## Cu2NiO3 (space group Pmmn)
r²SCAN results
largest local moment: 1.57 Bohr magnetons
magnetization: 0.00 T
ferromagnetic stabilization energy relative to the lowest competing magnetic order: -105 meV per magnetic atom

## Na<sub>3</sub>Mn<sub>2</sub>GeP (space group No. 99)
PBE results
largest local moment: 3.42 Bohr magnetons
magnetization: 0.00 T
absolute value of the spin polarization at E<sub>F</sub>: 0.0 %
ferromagnetic stabilization energy relative to the lowest competing magnetic order: -156 meV per magnetic atom

## CoFeO(AsO<sub>4</sub>) (space group No. 15)
PBE+U results
largest local moment: 3.86 Bohr magnetons
magnetization: 0.00 T
ferromagnetic stabilization energy relative to the lowest competing magnetic order: -80 meV per magnetic atom

## Sr2Mn2O5 (space group Cmcm)
r2SCAN+U results
largest local moment: 2.95 Bohr magnetons
magnetization: 0.00 T
ferromagnetic stabilization energy relative to the lowest competing magnetic order: -268 meV per magnetic atom
measured: Sr2Mn2O5 (Pbam): ordered moment = 3.44 μB (for Mn, 20 K, neutron powder diffraction)